1. Mg3PdGa2Al3 in #189: r2SCAN V/N 18 A^3/atom
2. Ta4N3 in #139, under uniaxial strain of +0.8% in the [001] direction: PET-OMat-S (machine-learned potential) lowest Γ-point phonon frequency excluding acoustic modes (imaginary reported as negative) 96.99 cm-1
3. Cs2HgGeSe4 in I-4: HSE06 calculated direct band gap 1.924 eV
4. Ta2Ge in I4/mmm: PBEsol lowest Γ-point phonon frequency excluding acoustic modes (imaginary reported as negative) 165.2 cm-1
5. MgCd2Zn2Se5 in #119: PBEsol (remark: doubtful) one-third of the trace of the high-frequency dielectric tensor 7.005, n∞ (orientational average) 2.647
6. TiW2Al2 in #127: r2SCAN density of states within about 0.2 eV of the Fermi energy 0.318 states/eV per atom
7. β1-Cu3Al in Fm-3m, +0.75% uniaxial strain along [111]: HSE06 V/N 13 A^3/atom
8. Cu5Ag in #187: r2SCAN resistivity ρ at 300 K 3 μΩ cm
9. RbCeS2 in #166, under uniaxial strain of +1.2% in the [1-100] direction: MACE-MPA-0 (machine-learned potential) lowest Γ-point phonon frequency excluding acoustic modes (imaginary reported as negative) 64.25 cm-1
10. InGaSe2 in #160: PBEsol calculated energy gap 0.0 eV
11. Si3GeS4Se4 in #44: SCAN calculated energy gap 1.6 eV
12. Al2SiS in I-42d: PBEsol effective mass of electrons 0.33 m_e
13. Heusler MnPd2In: HISS density of states within about 0.2 eV of the Fermi energy 0.309 states/eV per atom, DOS spin polarization near EF -12.71 %, highest spin magnetic moment among all atomic sites 4.619 μB; vs experiment: ordered moment = 4.3 μB (powder, for Mn, neutron diffraction)
14. MgHgS2 in I41/amd: MACE-MPA-0 (machine-learned potential) formation energy from the elements -0.7 eV per atom
15. Ca5VO6 in #12, under uniaxial strain of +1% in the [010] direction: MVS (remark: not the ground state) total magnetic moment per atom 0.3 μB per atom
16. In8P7As in #216: r2SCAN lowest Γ-point phonon frequency excluding acoustic modes (imaginary reported as negative) 51.26 cm-1
17. HgB2C8As8 in P-3m1: HSE06+D3(BJ) (remark: without LO-TO splitting) highest-frequency Γ mode without LO–TO splitting 1333 cm-1
18. CsAuS2 in #127: PET-MAD-S 1.6+D3(BJ) (machine-learned potential) (remark: without LO-TO splitting) highest-frequency Γ mode without LO–TO splitting 333 cm-1
19. Zr4V4Al3Ga in #38: r2SCAN bulk elastic modulus 132 GPa
20. In3Ga2N4As in #160: SOGGA11 density of states within about 0.2 eV of the Fermi energy 0.034 states/eV per atom
21. CrRh in #51: HSE06 V/N 12 A^3/atom
22. Hf2V3Pt in #166, under uniaxial strain of -0.75% in the [0001] direction: OFR2 V/N 16 A^3/atom
23. ZnPbF6 in #148, under uniaxial strain of +1% in the [1-100] direction: PBE0+SOC calculated energy gap 5.0 eV
24. PtGeS2Se in C2/m: r2SCAN+rVV10 lowest Γ-point phonon frequency excluding acoustic modes (imaginary reported as negative) 38.92 cm-1
25. BeCd2ZnTe4 in R3m, +1% biaxial strain in the (0001) plane: PBEsol E_strained − E_unstrained 1.466 meV/atom, average in-plane stress (σxx + σyy)/2 (tensile > 0) 0.790 GPa
26. CoCu5 in #123, under uniaxial strain of +1.5% in the [001] direction: optB88-vdW total magnetic moment per atom 0.3 μB per atom
27. YTi2N3 in #139, 3 GPa: rMS-RPBEl density of states within about 0.2 eV of the Fermi energy 0.395 states/eV per atom
28. Zr2SSeTe2 in #156, under uniaxial strain of -0.5% in the [11-20] direction: r2SCAN+D3(BJ) (remark: without LO-TO splitting) highest-frequency Γ mode without LO–TO splitting 292 cm-1
29. Al5PSb4 in I-4: r2SCAN calculated energy gap 1.5 eV
30. CsKAuBi in #40: LDA formation energy from the elements -0.4 eV per atom
31. CuAsS in #164: HISS+SOC density of states within about 0.2 eV of the Fermi energy 0.185 states/eV per atom
32. ZnMgPtSb in #216: HSE06 lowest Γ-point phonon frequency excluding acoustic modes (imaginary reported as negative) 42.84 cm-1